TlSiAsO6 in P312
functional: G0W0@r2SCAN
calculated fundamental band gap from G₀W₀: 3.50 eV

Li6Nb5WOF35 in P1
functional: G0W0@r2SCAN
calculated fundamental band gap from G₀W₀: 5.15 eV

LuAlS3 in P-3m1
functional: G0W0@r2SCAN
calculated fundamental band gap from G₀W₀: 2.88 eV

orthorhombic LaScO3 in Pnma
functional: G0W0@r2SCAN
calculated fundamental band gap from G₀W₀: 6.97 eV
experimental value: band gap 6.0 eV (onset of optical conductivity)

KLa(O2)2 in C2/m
functional: G0W0@r2SCAN
calculated fundamental band gap from G₀W₀: 5.95 eV

Sr2SF2 in I4/mmm
functional: G0W0@r2SCAN
calculated fundamental band gap from G₀W₀: 5.94 eV

BeGeN2 in Pna21
functional: G0W0@r2SCAN
calculated fundamental band gap from G₀W₀: 5.52 eV
experimental value: BeGeN2 (Pmc21): band gap 4.9 eV (powder, diffuse reflectance)

Tl2HgCdInTa3O14 in C2/m
functional: G0W0@r2SCAN
calculated fundamental band gap from G₀W₀: 1.85 eV

KNa5Ba3O6 in P21/m
functional: G0W0@r2SCAN
calculated fundamental band gap from G₀W₀: 4.80 eV

In2Al2Si11C11O6 in P3m1
functional: G0W0@r2SCAN
calculated fundamental band gap from G₀W₀: 2.96 eV

PbSn3O8 in Cmmm
functional: G0W0@r2SCAN
calculated fundamental band gap from G₀W₀: 2.24 eV

InHF2 in Pnma
functional: G0W0@r2SCAN
calculated fundamental band gap from G₀W₀: 4.70 eV

Cd4(SH)S3Cl in P21/m
functional: G0W0@r2SCAN
calculated fundamental band gap from G₀W₀: 2.95 eV

Hg3CdSn4(BO3)8 in R-3
functional: G0W0@r2SCAN
calculated fundamental band gap from G₀W₀: 4.47 eV

Ba7SrTi8O24 in I4mm
functional: G0W0@r2SCAN
calculated fundamental band gap from G₀W₀: 3.53 eV

Ba8Bi4Rh3IrO20 in P1
functional: G0W0@r2SCAN
calculated fundamental band gap from G₀W₀: 0.90 eV

W2O3(BO3)2 in R32
functional: G0W0@r2SCAN
calculated fundamental band gap from G₀W₀: 3.50 eV

Ba3W2O9 in R-3c
functional: G0W0@r2SCAN
calculated fundamental band gap from G₀W₀: 5.64 eV

InNbF8 in P-1
functional: G0W0@r2SCAN
calculated fundamental band gap from G₀W₀: 9.22 eV

PbGaF7 in P21/c
functional: G0W0@r2SCAN
calculated fundamental band gap from G₀W₀: 4.80 eV

BaSrAl2Ge2N6 in Pmc21
functional: G0W0@r2SCAN
calculated fundamental band gap from G₀W₀: 3.63 eV

Li2(NH3)2Te in P-3m1
functional: G0W0@r2SCAN
calculated fundamental band gap from G₀W₀: 2.94 eV

TlF2 in P63mc
functional: G0W0@r2SCAN
calculated fundamental band gap from G₀W₀: 3.66 eV

KBa2PCl2 in P63/mmc
functional: G0W0@r2SCAN
calculated fundamental band gap from G₀W₀: 2.62 eV

RaPo in Fm-3m
functional: G0W0@r2SCAN
calculated fundamental band gap from G₀W₀: 2.85 eV

Ga2S3 in P-3m1
functional: G0W0@r2SCAN
calculated fundamental band gap from G₀W₀: 2.86 eV
experimental value: Ga2S3 (monoclinic, Cc): band gap 3.05 eV (single crystal, 300 K, thermoreflectance)

Na2(BH4)Cl in P-3m1
functional: G0W0@r2SCAN
calculated fundamental band gap from G₀W₀: 8.68 eV

CsSeH in Pnna
functional: G0W0@r2SCAN
calculated fundamental band gap from G₀W₀: 5.23 eV

CsLi2NdAs2 in P-3m1
functional: G0W0@r2SCAN
remark: 4f levels left out
calculated fundamental band gap from G₀W₀: 1.67 eV

Be(HCO3)2 in C2/c
functional: G0W0@r2SCAN
calculated fundamental band gap from G₀W₀: 10.12 eV

Cd5(SH)S4Cl in Pmn21
functional: G0W0@r2SCAN
calculated fundamental band gap from G₀W₀: 2.80 eV

ZnVO3F in Pca21
functional: G0W0@r2SCAN
calculated fundamental band gap from G₀W₀: 3.65 eV